Pd₃ScMg₂ (space group P4/mmm) by PET-OMAD-S (machine-learned potential) => K0 99 GPa
NiSi (space group P4/nmm) by LDA (remark: without LO-TO splitting) => highest phonon wavenumber at q = 0 (without LO–TO splitting) 424 cm-1; vs experiment: NiSi (Pnma): highest zone-centre phonon = 398 cm⁻¹ (film, Raman scattering at room temperature)
GeC (space group R-3m), +1.5% biaxial strain in the (10-10) plane by r²SCAN => E_strained − E_unstrained 7.025 meV per atom, mean biaxial stress (tension positive) 6.048 GPa
Co3CuAl4 (space group P4/mmm) by SevenNet-0 (machine-learned potential) => atomic volume 12 Å³ per atom
CsHTe (space group P21/m) by LDA => conduction-band effective mass 0.33 m_e
InNiRuZr (space group F-43m) by MACE-MPA-0 (machine-learned potential) => vL (polycrystal) 4.671 km/s, isotropic aggregate VS 2.067 km/s, θD from elastic constants 272.2 K
Nb₂WZrN₄ (space group P3m1) by TPSS => atomic volume 11 Å³ per atom
LaYAuZn (space group F-43m) by GGA-PBEsol => formation enthalpy -0.5 eV/atom
CdHg2SeTe2 (space group I-4m2) by LDA (remark: without LO-TO splitting) => highest phonon wavenumber at q = 0 (without LO–TO splitting) 165 cm-1
Si2GeSSe5 (space group P3m1) by r²SCAN (remark: doubtful: it includes the strain energy of another functional's geometry) => formation enthalpy -0.3 eV/atom
CaScNi2Ga2 (space group P-3m1) by HISS => K0 75 GPa
Al₃Fe₂Mn (space group Cmmm), on the lattice of MnFe2Ga3 by r²SCAN => average nearest-neighbour interatomic distance 2.633 Å, ⟨dNN⟩ (Al site, 12-fold coordination) 2.655 Å
SrCaMgTeO6 (space group Cm) by r²SCAN => maximum zone-centre phonon frequency ω_max of the modelled cell 765.0 cm-1
MnCr₂Ta (space group F-43m) by MACE-MPA-0 (machine-learned potential) => polycrystalline shear modulus in the Voigt-Reuss-Hill approximation 90.29 GPa, modulus of elasticity (Hill average) 236.9 GPa, elastic stiffness constant C11 371.8 GPa, elastic stiffness constant C12 129.3 GPa, elastic stiffness constant C44 74.03 GPa, Hill-averaged Poisson ratio 0.312
LiLuSeTe (space group P3m1) by GGA-PBEsol => elastic stiffness constant C13 22.33 GPa, elastic stiffness constant C33 57.25 GPa, elastic stiffness constant C44 3.36 GPa, Hill-averaged Poisson ratio 0.366
Ca2MoCuN2 (space group Pmmm) by PET-OMat-S (machine-learned potential) => formation enthalpy -0.3 eV/atom
MgScTiCSn (space group Pmmm) by SevenNet-0 (machine-learned potential) => atomic volume 17 Å³ per atom
ZnMg₃Se₃Te (space group Pm), on the lattice of Cd3ZnSe3Te by GGA-PBEsol => theoretical energy band gap 1.7 eV
ZnNiHf₄ (space group Cmmm) by HSE => atomic volume 19 Å³ per atom
HfCaF₆ (space group C2/m) by GGA-PBEsol => ⟨dNN⟩ (Hf site, 6-fold coordination) 2.001 Å
PdAg3 (space group I4/mmm) by RPA@r²SCAN => E − E(Pm-3m) 20.81 meV per atom
CdGeP₂ chalcopyrite, -0.5% biaxial strain in the (001) plane by r²SCAN => lowest q = 0 optical phonon frequency ν_opt (minus sign if imaginary) 64.48 cm-1
InScN₂ (space group Pmn2₁) by GGA-PBEsol => atomic volume 15 Å³ per atom
Cd₄S₃Te (space group Cm) by HSEsol+SOC => conduction-band effective mass 0.14 m_e
BiYCd₂O₆ (space group R3) by GGA-PBEsol => lowest q = 0 optical phonon frequency ν_opt (minus sign if imaginary) 89.40 cm-1
AgAuCl₆ (space group R-3) by GGA-PBEsol (remark: doubtful) => harmonic mean of the directional hole effective masses 1.129 m_e
ZnTe, +2.25% shear strain between [110] and [001] by GLLB-SC => theoretical direct band gap 1.857 eV; vs experiment: unstrained ZnTe (sphalerite, F-43m): band gap = 2.25 eV (at Γ)
Cu₂TeI₆ (space group R-3) by HSE06+D3(BJ) => harmonic mean of the directional hole effective masses 0.639 m_e, polycrystalline shear modulus in the Voigt-Reuss-Hill approximation 10.88 GPa, modulus of elasticity (Hill average) 27.76 GPa, elastic stiffness constant C11 47.90 GPa, elastic stiffness constant C12 18.66 GPa, elastic stiffness constant C13 8.98 GPa
AlTa₃Zr₂ (space group Cmmm) by r²SCAN+rVV10 => formation enthalpy 0.0 eV/atom
InAgAuPd (space group P4₂/mmc) by optB88-vdW => electronic DOS in a window of about ±0.2 eV centered on the Fermi energy 0.370 states/eV per atom
Pd2NiAl3 (space group P4/mmm) by optB88-vdW => electronic DOS in a window of about ±0.2 eV centered on the Fermi energy 0.362 states/eV per atom
AgZn4 (space group C2/m) by GGA-PBEsol => lowest q = 0 optical phonon frequency ν_opt (minus sign if imaginary) 78.14 cm-1, EPC constant λ 0.413, electron MFP at 300 K 14.89 nm; vs experiment: Ag0.20Zn0.80 (alloy, P63/mmc): electron–phonon coupling constant = 0.303